Compound; Symmetry; System; Method; Remark; Result; measured
Li2BiAsF12; P-1, no. 2; -; PBE; -; bulk modulus 13 GPa; -
Hf3S4Se2; P-3m1, no. 164; +2.25% shear strain between [0001] and [1-100]; PBE+D3(BJ); -; "mean distance to the nearest neighbour 2.582 Å; shortest distance from Se to its first shell of neighbours 2.651 Å; longest distance from Se to its first shell of neighbours 2.654 Å"; -
yttrium tantalate; P-4m2, no. 115; at 3 GPa; GW (G₀W₀@PBE); -; calculated band gap 3.80 eV; YTaO4 (phase not stated) at ambient pressure: optical gap = 5.0 eV (luminescence excitation spectrum)
cadmium telluride; -; -; r2SCAN; -; volume 35.0 Å³ per atom; volume = 34.01 Å³/atom (diffraction)
Sr2FeVO6; P4/mmm, no. 123; -; r2SCAN; -; net magnetic moment 0.39 μB per atom; -
BiSbTe3; -; two-dimensional (2D) nanosheet, +1.5% uniaxial strain in its plane, at right angles to a shortest lattice vector, other dimensions held; LDA; -; ionization potential 4.58 eV; -
HgBa2Ca2Pd3O8; P4/mmm; -; PET-OMat-S (machine-learned potential); -; "elastic constant C44 9.13 GPa; Poisson's ratio (Hill average) 0.352"; -
GaAlBN3; P3m1, no. 156; at 2.5 GPa; PBE; -; mean electron effective mass 0.41 electron masses; -
ordered Al0.625In0.125Ga0.25P0.25As0.75; Pm, no. 6; -; HSE06@PBE; -; calculated band gap 1.92 eV; -
Sr3ZrTi2O9; P-3m1, no. 164; -1.5% biaxial strain in the (11-20) plane; PBEsol; -; mean electron effective mass 0.56 electron masses; -
TiCu; P-6m2, no. 187; -0.8% biaxial strain in the (0001) plane; PBEsol; -; volume 13.7 Å³ per atom; unstrained TiCu (P4/mmm): volume = 14.08 Å³/atom (diffraction)
beta-gallium(II) sulfide; P6_3/mmc, no. 194; +3% biaxial strain in the (0001) plane; vdW-DF-C09; without LO-TO splitting; highest zone-center phonon frequency 344 cm⁻¹; unstrained GaS (layered hexagonal, P63/mmc): highest zone-centre phonon = 359 cm⁻¹ (Raman spectroscopy)
Fe6GeSi; P4/mmm; -2% biaxial strain in the (001) plane; SevenNet-0 (machine-learned potential); -; "energy relative to the unstrained cell 4.642 meV/atom; mean in-plane stress, positive in tension -3.286 GPa"; -
K2LiVS4; Fddd; -; HSE06; -; calculated smallest direct gap 2.572 eV; -
YHg; Pm-3m, no. 221; -2% biaxial strain in the (001) plane; vdW-DF-cx; -; calculated band gap 0.00 eV; -
CuAl2-type AuPb2; -; -; MACE-MPA-0 (machine-learned potential); -; volume 26.9 Å³ per atom; volume = 25.13 Å³/atom (diffraction)
Ti2Hf3Nb2C7; Imm2, no. 44; +1.5% biaxial strain in the (001) plane; MACE-MPA-0 (machine-learned potential); -; "energy relative to the unstrained cell 9.176 meV/atom; mean in-plane stress, positive in tension 8.296 GPa"; -
ZrV2; Fd-3m, no. 227; on the lattice of ZrFe2; PBEsol; -; "density of states within about 0.2 eV of the Fermi level 1.328 states/eV per atom; shear modulus (Hill average) 38.71 GPa; Young's modulus (Hill average) 110.4 GPa; elastic constant C11 312.5 GPa; elastic constant C12 217.7 GPa; elastic constant C44 33.80 GPa"; -
CuGaS2; P63/mmc; -; PBE; -; volume 20.1 Å³ per atom; CuGaS2 (I-42d): volume = 18.75 Å³/atom (diffraction)
WSSe; R3m; +0.75% biaxial strain in the (0001) plane; PBE+D3(BJ); -; strain normal to the (0001) plane -0.392 %; -
VWN2; P4/mmm, no. 123; -; PBEsol; -; "density of states within about 0.2 eV of the Fermi level 0.763 states/eV per atom; mean Fermi velocity 4.214 10⁵ m/s; spin polarisation near the Fermi level 20.39 %; largest spin moment on one atom 0.784 μB"; -
BiSbSe3; -; sheet; PET-OMat-S+D3(BJ) (machine-learned potential); without LO-TO splitting; highest zone-center phonon frequency 206 cm⁻¹; -
KBiHf2O6; Amm2, no. 38; -; PBEsol; -; formation energy -2.79 eV per atom; -
FePtPdNi; Pmmm; +2% uniaxial strain along [010], other dimensions held; PBEsol; -; "density of states within about 0.2 eV of the Fermi level 0.858 states/eV per atom; mean Fermi velocity 3.116 10⁵ m/s; spin polarisation near the Fermi level -54.48 %; largest spin moment on one atom 3.121 μB; energy relative to the unstrained cell 4.719 meV/atom; uniaxial stress, positive in tension 5.955 GPa"; -
Pt3Pd2Ni3Si4; Pm, no. 6; +1% uniaxial strain along [001]; PBE; -; "lattice constant a 6.290 Å; lattice constant b 3.570 Å; lattice constant c 7.252 Å; density 11.08 g/cm³; mean distance to the nearest neighbour 2.351 Å; shortest distance from Si to its first shell of neighbours 2.216 Å"; -
Cu2ZnSnS4; I-4; +1.5% uniaxial strain along [001]; PBEsol; -; mean transverse strain -0.584 %; -
CuCoPtNi; Pmmm; +1.5% biaxial strain in the (100) plane, other dimensions held; LDA; -; calculated band gap 0.00 eV; -
ordered NiGe0.5Si0.5; Pmn2_1, no. 31; -; PBEsol; -; formation energy -0.47 eV per atom; -
rhombohedral dichromium triselenide; R-3, no. 148; -; PBE; -; net magnetic moment 1.20 μB per atom; -
NbMoAl4; F222; at 15 GPa; PBE; -; "lattice constant a 4.893 Å; lattice constant b 8.086 Å; lattice constant c 8.900 Å; density 5.599 g/cm³; mean distance to the nearest neighbour 2.625 Å; shortest distance from Mo to its first shell of neighbours 2.629 Å"; -
CoPtNi2; R3m, no. 160; -; PBEsol; -; "density of states within about 0.2 eV of the Fermi level 1.302 states/eV per atom; mean Fermi velocity 2.897 10⁵ m/s; spin polarisation near the Fermi level -72.40 %; largest spin moment on one atom 1.870 μB"; -
Nb5N6; P6_3/mcm, no. 193; +3% biaxial strain in the (11-20) plane; PBE; -; density of states within about 0.4 eV of the Fermi level 0.297 states/eV per atom; -